crystal & symmetry & case & measured & theory & remark & result \\
\hline
Hf$_{6}$CN & P312 & - & - & SCAN & - & volume 17.3 Å³/atom \\
GaAgMgBa & R3m & - & - & HISS & - & density of states within about 0.4 eV of the Fermi level 0.503 states/eV per atom \\
UPd2S4 & C2/c & neutral S-on-Pd antisite, 28-atom cell, from the pure elements & - & hybrid DFT (HSE06) & doubtful: it includes the strain energy of another functional's geometry & defect formation energy 2.63 eV \\
CdZnIr$_{4}$Mg$_{6}$Si$_{4}$ & Cm & - & - & vdW-DF2 & doubtful: it includes the strain energy of another functional's geometry & energy of mixing from Mg3Ir2ZnSi2 and Mg3Ir2CdSi2 in the P3m1 structure 3.461 meV/atom \\
Ga$_{2}$IrLa$_{5}$(010) & Pbam & 12.1 Å thick & - & HSE12s & - & work function 2.64 eV \\
VSn2TaSe8 & P2/m & - & - & v2-sregTM & - & net moment 0.10 μB/atom \\
Si$_{5}$GeSn$_{4}$ & Imm2 & - & - & GW (G0W0@r2SCAN) & - & calculated widest gap near the Fermi level 0.468 eV; calculated gap between filled and empty levels 0.468 eV \\
Au$_{8}$Pd & I4/mmm & - & - & DFT (r2SCAN) & - & lattice constant a 8.679 Å; lattice constant c 4.110 Å; density 18.05 g/cm³; mean distance to the nearest neighbour 2.870 Å; shortest distance between two atoms 2.861 Å \\
Al$_{2}$GaAs$_{3}$(10$\bar{1}$0) & P6$_{3}$mc & 3.5 Å thick & - & DFT (PBEsol) & - & ionization energy 5.52 eV \\
Ta5AlSi2 & Fmmm & In substituting for Al, 1 in 4 & - & DFT (PBEsol) & - & density of states within about 0.4 eV of the Fermi level 0.301 states/eV per atom \\
ReTl$_{2}$Br$_{6}$ & C2/m & - & - & rVV10 & not the ground state; doubtful & hole mass (harmonic mean over directions) 1.928 m_e \\
NbAgRb$_{2}$S$_{4}$(100) & Fddd & 7.3 Å thick & - & hybrid DFT (HSE06) & doubtful: it includes the strain energy of another functional's geometry & surface energy 0.95 J/m2 \\
MnRuNiGa & F-43m & (110) surface, 6.2 Å film & - & DFT (r2SCAN) & - & work function 4.52 eV \\
Ti6TlSnC2 & Fm-3m & - & - & DFT (LDA) & - & energy of formation -0.64 eV/atom \\
In$_{5}$P$_{3}$S$_{3}$ & Pm & zinc substituting for indium (next to 1 P and 3 S), substituted fraction x = 1/15 & - & DFT (r2SCAN) & - & net spin moment of the cell 1 μB; largest spin moment on one atom 0.412 μB \\
VLi$_{3}$OF$_{5}$ & P1 & chromium substituting for vanadium, substituted fraction x = 1/4 & - & LDA+U & - & net spin moment of the cell 5 μB; largest spin moment on one atom 2.033 μB \\
CuPt$_{2}$ & - & (001) surface slab, thickness ~11 Å, Pd replacing the outermost Pt atoms & - & DFT (PBEsol) & - & mean distance to the nearest neighbour 2.602 Å; height between the outermost atoms 9.052 Å; distance from a replaced site to the nearest atom of the rest of the film 2.587 Å \\
ZrCl & P-3m1 & sheet, 1 layer & - & rVV10 & - & work function 4.68 eV \\
Ta$_{2}$Cr$_{2}$C$_{3}$ & C2/m & - & - & PET-OMat-S (machine-learned potential) & without LO-TO splitting & top optical phonon 730 cm-1 \\
PtIr$_{3}$ & I4/mmm & neutral iridium-site vacancy (site 2 of 2), supercell size: 32 atoms, chemical potential limit: Pt-rich & - & optB86b-vdW & doubtful: it includes the strain energy of another functional's geometry & defect formation energy 1.29 eV \\
Sn$_{2}$Zn$_{2}$La$_{3}$(010) & Immm & 9.0 Å thick & - & DFT (PBEsol) & - & work function 3.09 eV \\
In$_{2}$ScRbCl$_{6}$ & R3 & neutral indium-site vacancy (site 2 of 2), vs. pure elements, 30 atoms/cell & - & N12 & doubtful: it includes the strain energy of another functional's geometry & defect formation energy 0.70 eV \\
demicheleite-(Cl) (BiSCl) & - & germanium substituting for bismuth, substituted fraction x = 1/8 & - & GW (G0W0@r2SCAN) & - & calculated gap between filled and empty levels 1.595 eV \\
D019 Fe$_{3}$Ge & - & - & ordered moment = 2 μB (hexagonal kagome, Mn3Sn type, for Fe) & optPBE-vdW & - & density of states within about 0.2 eV of the Fermi level 0.705 states/eV per atom; spin polarisation near the Fermi level -26.97 %; largest spin moment on one atom 2.081 μB \\